First-principles data

We ran MS-B86bl on Ru₅MnSi₄ (space group P4/mmm, no. 123) (remark: not the ground state) and found that its atomic volume is 12.6 A^3/atom.

We ran r²SCAN on Al₄Ta₂Zr (space group I4/mmm, no. 139) and found that its atomic volume is 17.4 A^3/atom.

When GaNaTe₂ (space group I4/mcm, no. 140) (on the lattice of InGaTe2) is calculated with HSEsol, the calculated direct gap E_g,dir is 0.984 eV.

We ran HSE on FePtNi14 (space group Amm2) (-1.5% biaxial strain in the (100) plane) and found that its calculated E_gap is 0.00 eV.

We ran DFT-LDA on Mg₄CdSe₂Te₃ (space group C2/m, no. 12) (at 1.5 GPa) and found that its calculated direct gap E_g,dir is 0.420 eV.

We ran GGA-PBEsol on Sn₇S₂Se₂Te₃ (space group C2/m, no. 12) (+3% uniaxial strain along [100]) and found that its atomic volume is 28.1 A^3/atom.

We ran GGA-PBEsol on Al₂YInN₄ (space group P3m1, no. 156) and found that its atomic volume is 13.4 A^3/atom.

We ran GGA-PBEsol on cubic FeBaO₃ and found that its density of states N(E) averaged over approximately E_F ± 0.2 eV is 0.223 states/eV per atom, its DOS spin polarization near E_F is -18.04 % and its maximum local spin moment is 2.714 Bohr magnetons.

We ran SevenNet-0 (machine-learned potential) on Ni6GaAl5 (space group Cmmm) and found that its formation enthalpy is -0.62 eV/atom.

We ran HSE on AlAgMg₂ (space group P6₃/mmc, no. 194) and found that its density of states N(E) averaged over approximately E_F ± 0.2 eV is 0.222 states/eV per atom.

We ran LDA (VWN) on Hf₅Te₄ (space group I4/m, no. 87) (+1.5% shear strain between [001] and [100]) and found that its density of states N(E) averaged over approximately E_F ± 0.2 eV is 0.561 states/eV per atom.

When AuUSb₂ (space group P4/nmm, no. 129) (+2% biaxial strain in the (001) plane) is calculated with SOGGA, the net magnetization is 0.00 μ_B/atom. In experiments on unstrained AuUSb2 (P4/nmm), the saturation moment per atom is 0.2 μB (1.9 K, spontaneous magnetization).

When Co₇Mn (space group Fm-3m, no. 225) is calculated with DFT-LDA (remark: doubtful), the atomic volume is 9.8 A^3/atom.

We ran MACE-MPA-0 (machine-learned potential) on Pd₂MoTi₃ (space group P-3m1, no. 164) (remark: without LO-TO splitting) and found that its highest-frequency Γ mode without LO–TO splitting is 237 cm^-1.

When α-Ta2C (space group P-3m1) (+1.5% biaxial strain in the (11-20) plane) is calculated with r²SCAN, the atomic volume is 14.1 A^3/atom. In the lab, unstrained Ta2C (P-3m1) shows a volume of 13.77 Å³/atom (293 K, diffraction).

When L21 InCo₂Fe is calculated with HSE, the net magnetization is 1.69 μ_B/atom.

We ran PBEsol+D3(BJ) on Rb2ZnCdAs2 (space group P-4m2) and found that its density of states N(E) averaged over approximately E_F ± 0.2 eV is 0.060 states/eV per atom.

When SrB₆ (space group Pm-3m, no. 221) is calculated with GGA-PBEsol (remark: without LO-TO splitting), the highest-frequency Γ mode without LO–TO splitting is 1246 cm^-1.

We ran HSE on HgNaSe (space group C2/m, no. 12) (remark: doubtful: it relaxed to a cell whose proportions differ from the given one's by over 8%) and found that its calculated direct gap E_g,dir is 2.233 eV.

When Zr₂SrBaO₆ (space group R3m, no. 160) is calculated with GGA-PBEsol, the unit cell dimension a is 5.873 Å, the lattice constant c is 14.45 Å, the ρ is 5.810 g/cc, the ⟨d_NN⟩ is 2.202 Å, the shortest Sr–X distance (X in the first shell) is 2.702 Å and the first-shell Sr bond distance (max.) is 2.702 Å.

We ran r²SCAN on In₂Ag₂STe₃ (space group C2, no. 5) (at 1.5 GPa) and found that its calculated direct gap E_g,dir is 0.670 eV.

We ran HSE on MoW₃O₁₂ (space group I4mm, no. 107) (at 3 GPa) and found that its relative volume variation is -2.040 %.

When SrAuAs (space group P-6m2) (+1.6% biaxial strain in the (0001) plane) is calculated with HSE, the density of states N(E) averaged over approximately E_F ± 0.2 eV is 0.027 states/eV per atom.

We ran HSE on Hf2SnO (space group Fdd2) (at 8 GPa) and found that its atomic volume is 17.3 A^3/atom.